{"compound": "rhombohedral Al4C3", "system": "-0.8% biaxial strain in the (0001) plane", "method": "GLLB-SC", "calculated bandgap energy [eV]": 2.67, "lab value": "unstrained Al4C3 (R-3m): band gap 3.0 eV (approximate value)"}
{"compound": "Co3PtGeSi3", "space_group": "R3, rhombohedral", "method": "SevenNet-l3i5 (machine-learned potential)", "lowest zone-center optical phonon frequency (negative if imaginary) [1/cm]": 86.21}
{"compound": "ordered Sb2Se0.5Te2.5", "space_group": "Cm, monoclinic", "system": "at 4 GPa", "method": "r2SCAN+D3(BJ)", "a [Å]": 14.83, "b [Å]": 4.131, "c [Å]": 9.336, "D_calc [g/cm3]": 7.014, "mean nearest-neighbour (NN) spacing [Å]": 2.811, "d_min(Sb–first shell) [Å]": 2.638}
{"compound": "ZrSn3S6Se2", "space_group": "Cm, monoclinic", "method": "MACE-MPA-0 (machine-learned potential)", "E_form [eV atom⁻¹]": -0.63}
{"compound": "GeO2", "space_group": "C2221", "method": "PBE0@PBE", "calculated bandgap energy [eV]": 6.25, "lab value": "GeO2 (rutile, P42/mnm): band gap 4.68 eV (10 K, optical absorption)"}
{"compound": "SnSeTe", "system": "sheet", "method": "r2SCAN meta-GGA", "E_vac − E_VBM [eV]": 5.62}
{"compound": "WMo2VTe8", "space_group": "Pm, monoclinic", "system": "+2.4% biaxial strain in the (001) plane", "method": "PBE+D3(BJ)", "a [Å]": 6.469, "b [Å]": 3.553, "c [Å]": 12.88, "D_calc [g/cm3]": 8.141, "mean nearest-neighbour (NN) spacing [Å]": 2.722, "d_min(Te–first shell) [Å]": 2.659}
{"compound": "SnSi11", "space_group": "C222, orthorhombic", "system": "+0.8% biaxial strain in the (001) plane", "method": "r2SCAN meta-GGA", "a [Å]": 2.739, "b [Å]": 6.912, "c [Å]": 20.89, "D_calc [g/cm3]": 3.591, "mean nearest-neighbour (NN) spacing [Å]": 2.502, "d_min(Sn–first shell) [Å]": 2.739}
{"compound": "Y2Se2HI", "space_group": "Pmm2, orthorhombic", "system": "-1.5% biaxial strain in the (010) plane", "method": "PET-MAD-S 1.6 (machine-learned potential)", "average volume per atom [Å³/atom]": 24.2}
{"compound": "InOCl", "system": "sheet, -1.2% biaxial strain in its plane", "method": "SevenNet-l3i5 (machine-learned potential)", "remark": "without LO-TO splitting", "highest Γ-point phonon frequency [1/cm]": 598}
{"compound": "La3MnBr3", "space_group": "Pm-3m, cubic", "method": "DFT (PBEsol)", "remark": "not the ground state", "net magnetization [μ_B/atom]": 0.44}
{"compound": "TaCrCN", "space_group": "R3m", "method": "DFT (PBE)", "net magnetization [μ_B/atom]": 0.50}
{"compound": "LiF", "method": "GW (G0W0@PBE)", "calculated bandgap energy [eV]": 13.14, "lab value": "band gap 13.6 eV (direct, at zone centre)"}
{"compound": "LuPd2", "space_group": "I4/mmm", "method": "DFT (PBE)", "average volume per atom [Å³/atom]": 18.6}
{"compound": "SnCdS2", "space_group": "P4/mmm, tetragonal", "system": "+2% uniaxial strain along [100]", "method": "DFT (PBEsol)", "average volume per atom [Å³/atom]": 21.7}
{"compound": "TiMn2", "space_group": "P63/mmc", "system": "-0.75% biaxial strain in the (0001) plane", "method": "r2SCAN meta-GGA", "relative change in the (0001) interplanar spacing [%]": 0.749}
{"compound": "wurtzite BP", "space_group": "P63mc, hexagonal", "method": "RPBE", "harmonic mean of the directional hole effective masses [m0]": 0.362}
{"compound": "hcp Re", "system": "+1.5% biaxial strain in the (0001) plane, other dimensions held", "method": "EAM (force field)", "lowest zone-center optical phonon frequency (negative if imaginary) [1/cm]": 129.7}
{"compound": "Tl3AsSe3", "space_group": "R3m, rhombohedral", "method": "DFT-LDA", "average volume per atom [Å³/atom]": 26.8, "lab value": "volume 28.50 Å³/atom (diffraction)"}
{"compound": "CaMnBiBr", "space_group": "Pmm2, orthorhombic", "method": "MACE-MPA-0 (machine-learned potential)", "remark": "not the ground state; doubtful: it relaxed to a cell whose proportions differ from the given one's by over 8%; without LO-TO splitting", "highest Γ-point phonon frequency [1/cm]": 224}
{"compound": "vacancy-ordered double perovskite Cs2PdCl6", "method": "DFT (PBE)", "a [Å]": 10.55, "D_calc [g/cm3]": 3.312, "mean nearest-neighbour (NN) spacing [Å]": 2.658, "lab value": "a = 10.16 Å (K2PtCl6 type)"}
{"compound": "Hf2ZrTi2N5", "space_group": "Imm2, orthorhombic", "system": "-0.8% biaxial strain in the (100) plane", "method": "DFT-LDA", "average volume per atom [Å³/atom]": 10.4}
{"compound": "YScAl2O6", "space_group": "P-3m1, trigonal", "method": "DFT (PBEsol)", "average volume per atom [Å³/atom]": 11.0}
{"compound": "SrLaInO4", "space_group": "I4mm", "method": "SevenNet-0 (machine-learned potential)", "lowest zone-center optical phonon frequency (negative if imaginary) [1/cm]": -103.7}
{"compound": "ordered Sn0.5Si0.5", "space_group": "Pmma, orthorhombic", "system": "-3% biaxial strain in the (010) plane, other dimensions held", "method": "GFN1-xTB (tight binding)", "strain-induced change in total energy [meV atom⁻¹]": 24.83, "average of the two in-plane principal stresses (tension taken as positive) [GPa]": -5.223}
{"compound": "AlAsO4", "space_group": "I-4, tetragonal", "system": "on the lattice of AlPO4", "method": "GW (G0W0@PBE)", "calculated bandgap energy [eV]": 7.68}
{"compound": "TiTaWCo9", "space_group": "P3m1, trigonal", "method": "PET-OMat-S (machine-learned potential)", "stiffness matrix element C44 [GPa]": 106.5, "Hill-averaged Poisson ratio": 0.265, "v_L (polycrystal) [km s⁻¹]": 5.830, "S-wave velocity of the polycrystalline material [km s⁻¹]": 3.295, "Debye temperature derived from elastic moduli [K]": 481.0}
{"compound": "double perovskite Cs2NaYCl6", "method": "DFT (PBEsol)", "D_calc [g/cm3]": 3.240, "mean nearest-neighbour (NN) spacing [Å]": 2.848, "a [Å]": 10.66, "average Cl-site bond length (2 nearest neighbors) [Å]": 2.664, "lab value": "a = 10.732 Å (elpasolite (cubic K2NaAlF6 type), powder X-ray diffraction)"}
{"compound": "Ag2PbAsI", "space_group": "P3m1, trigonal", "system": "-1.5% biaxial strain in the (0001) plane", "method": "MACE-MPA-0 (machine-learned potential)", "remark": "without LO-TO splitting", "highest Γ-point phonon frequency [1/cm]": 169}
{"compound": "LiTaO3", "space_group": "Cmcm, orthorhombic", "method": "MACE-MPA-0 (machine-learned potential)", "Hill-averaged shear modulus G_H [GPa]": 14.34, "Hill Young's modulus E_H [GPa]": 39.98, "Hill-averaged Poisson ratio": 0.394, "v_L (polycrystal) [km s⁻¹]": 3.934, "S-wave velocity of the polycrystalline material [km s⁻¹]": 1.645, "Debye temperature derived from elastic moduli [K]": 225.7, "lab value": "LiTaO3 (R3c): Young's modulus 200 GPa (approximate value), longitudinal speed of sound 6.16 km/s; LiTaO3 (trigonal, R3c): shear modulus 92.02 GPa (298 K, Hill average of measured adiabatic single-crystal elastic constants), Poisson's ratio 0.207 (298 K, Hill average of single-crystal elastic constants), transverse speed of sound 3.514 km/s (298 K, Hill average of single-crystal elastic constants), Debye temperature 527.6 K (298 K, from elastic constants, Hill average of single-crystal elastic constants)"}
{"compound": "YCo3Ga2", "space_group": "P6/mmm, hexagonal", "method": "DFT (PBE)", "a [Å]": 8.978, "c [Å]": 3.838, "lab value": "a = 8.819, c = 4.056 Å (diffraction)"}
{"compound": "MgHg3Ge2Se8", "space_group": "C2", "system": "+1.6% biaxial strain in the (001) plane, other dimensions held", "method": "DFT (PBE)", "harmonic mean of the directional hole effective masses [m0]": 0.253, "strain-induced change in total energy [meV atom⁻¹]": 2.666, "average of the two in-plane principal stresses (tension taken as positive) [GPa]": 0.992}